{"compound": "rubidium chromium fluoride RbCrF₆", "space_group": "R-3", "method": "HSEsol", "calculated band gap [eV]": 2.83}
{"compound": "yttrium platinum boride YPt₆B₂", "space_group": "P6/mmm", "method": "SevenNet-0 (machine-learned potential)", "shear modulus (Hill average) [GPa]": 24.82, "Young's modulus (Hill average) [GPa]": 71.17, "elastic constant C11 [GPa]": 249.4, "elastic constant C12 [GPa]": 158.8, "elastic constant C13 [GPa]": 124.8, "elastic constant C33 [GPa]": 291.1}
{"compound": "hcp Ag", "method": "DFT (LDA)", "remark": "without LO-TO splitting", "highest zone-center phonon frequency [cm⁻¹]": 182}
{"compound": "nickel boride NiB", "space_group": "I4₁/amd", "method": "PET-OMAD-S (machine-learned potential)", "remark": "without LO-TO splitting", "highest zone-center phonon frequency [cm⁻¹]": 786}
{"compound": "K2NiF4-type Rb₂MnF₄", "method": "PBEsol+DMFT", "largest lasting moment of a d shell in the paramagnet [μB]": 4.913, "largest instantaneous moment of a d shell [μB]": 4.921}
{"compound": "NbSi₄C₅", "space_group": "Imm2", "method": "PET-OMAD-S (machine-learned potential)", "shear modulus (Hill average) [GPa]": 106.7, "Young's modulus (Hill average) [GPa]": 272.2, "Poisson's ratio (Hill average)": 0.276, "longitudinal speed of sound in a polycrystal [km/s]": 9.307, "transverse speed of sound in a polycrystal [km/s]": 5.181, "elastic Debye temperature [K]": 770.5}
{"compound": "LaSc3GaN5", "space_group": "R3m", "method": "DFT-PBEsol", "elastic constant C44 [GPa]": 75.03, "Poisson's ratio (Hill average)": 0.313, "longitudinal speed of sound in a polycrystal [km/s]": 7.101, "transverse speed of sound in a polycrystal [km/s]": 3.705, "elastic Debye temperature [K]": 539.6}
{"compound": "lanthanum nickel phosphide LaNi₂P₂", "space_group": "I4/mmm", "system": "ε_biax = +1% in the (001) plane", "method": "DFT-PBEsol", "resistivity times mean free path, ρλ (along c) [10⁻¹⁶ Ω m²]": 12.33, "energy relative to the unstrained cell [meV/atom]": 2.331, "mean in-plane stress, positive in tension [GPa]": 2.389}
{"compound": "AuPS₂", "space_group": "Cm", "system": "+2.4% axial strain along [001] at fixed cross-section", "method": "DD-RSH-CAM+SOC", "calculated smallest direct gap [eV]": 1.080}
{"compound": "CoV intermetallic", "space_group": "Pm-3m", "method": "hybrid DFT (HSE06)", "remark": "without LO-TO splitting", "highest zone-center phonon frequency [cm⁻¹]": 262}
{"compound": "barium platinum hydride BaPtH₂", "space_group": "R-3m", "method": "PET-MAD-S 1.6 (machine-learned potential)", "elastic constant C44 [GPa]": 12.49, "Poisson's ratio (Hill average)": 0.311, "longitudinal speed of sound in a polycrystal [km/s]": 2.737, "transverse speed of sound in a polycrystal [km/s]": 1.434, "elastic Debye temperature [K]": 180.8}
{"compound": "delafossite AgAlO₂", "space_group": "R-3m", "system": "ε_biax = +2.4% in the (10-10) plane", "method": "DFT (r2SCAN)", "volume [Å³ per atom]": 11.4, "lab value": "unstrained AgAlO2 (P63/mmc): volume = 11.09 Å³/atom (diffraction)"}
{"compound": "strontium iridium platinum nitride Sr₂IrPtN₂", "space_group": "Pmmm", "method": "DFT (r2SCAN)", "electron-phonon coupling constant λ": 0.105, "electrons' mean free path at 300 K [nm]": 35.58}
{"compound": "Li5AuO2Te", "space_group": "P4/mmm", "method": "DFT (r2SCAN)", "mean electron effective mass [electron masses]": 0.50}
{"compound": "cadmium tin oxide CdSnO₂", "space_group": "I-42d", "system": "keeping the CdZnO₂ lattice", "method": "OFR2", "density of states within about 0.2 eV of the Fermi level [states/eV per atom]": 0.254}
{"compound": "wurtzite-derived Mg₂PN₃", "method": "r2SCAN+D3(BJ)", "lowest optical phonon at the zone centre (negative if imaginary) [cm⁻¹]": 243.4, "mean electronic relative permittivity": 3.957, "long-wavelength refractive index (mean over directions)": 1.989}
{"compound": "Sc₄HfCu intermetallic", "space_group": "P4/mmm", "method": "vdW-DF2", "formation energy [eV per atom]": -0.08}
{"compound": "cesium zirconium bromide Cs₂ZrBr₆", "space_group": "P-3m1", "method": "DFT (LDA)", "remark": "doubtful", "hole mass (harmonic mean over directions) [m_e]": 1.101}
{"compound": "Pd2Ni2GeSi", "space_group": "P4mm", "method": "DFT-PBEsol", "elastic constant C33 [GPa]": 338.0, "elastic constant C44 [GPa]": 70.97, "Drude plasma energy (mean over directions) [eV]": 3.468, "Drude plasma energy (in the basal plane) [eV]": 3.536, "Drude plasma energy (along c) [eV]": 3.328, "resistivity times mean free path, ρλ (mean over directions) [10⁻¹⁶ Ω m²]": 26.45}
{"compound": "CdScAsSe", "space_group": "R3m", "method": "DFT (r2SCAN)", "density [g/cm³]": 4.530, "mean distance to the nearest neighbour [Å]": 2.606, "lattice constant a [Å]": 4.327, "lattice constant c [Å]": 21.11, "mean distance from the Sc site to its 4 nearest neighbours [Å]": 2.616}
{"compound": "cesium actinium lanthanum selenide Cs₂AcLaSe₄", "space_group": "P2/m", "method": "B3PW91", "calculated band gap [eV]": 3.50}
{"compound": "magnesium silicide Mg₂Si", "space_group": "Fm-3m", "system": "+2% axial strain along [111] at fixed cross-section", "method": "GLLB-SC", "calculated band gap [eV]": 0.61, "lab value": "unstrained Mg2Si (antifluorite, Fm-3m): band gap = 0.77 eV (0 K, indirect)"}
{"compound": "AlBNP", "space_group": "Pmc2₁", "system": "ε_biax = +2% in the (001) plane", "method": "DFT (r2SCAN)", "energy relative to the unstrained cell [meV/atom]": 9.511, "mean in-plane stress, positive in tension [GPa]": 6.408}
{"compound": "scandium potassium sulfide ScKS₂", "space_group": "R-3m", "method": "DFT (LDA)", "formation energy [eV per atom]": -2.07}